Compound; Symmetry; System; Theory; Result; measured
SnGeSi2O8; C2; -2.4% biaxial strain in the (100) plane; DFT (PBE); volume 15.6 Å³ per atom; -
M-YTaO4; C2/c; -; MS2; theoretical smallest direct gap 4.390 eV; band gap 5.0 eV (transmittance)